First-principles data

clathrate-I Na4Si23; r2SCAN, at 300 K with vibrations; r2SCAN volume at room temperature including vibrational effects: 19.86 Å3/atom [measured: volume 19.64 Å³/atom (200 K, diffraction)]